At the vdW-DF-cx level, Ta6C3N (R3) shows an atomic volume of 12.6 Å3/atom. At the r²SCAN level, delafossite silver aluminate (R-3m) shows an atomic volume of 11.0 Å3/atom. In the lab, AgAlO2 (P63/mmc) shows a volume of 11.09 Å³/atom (diffraction).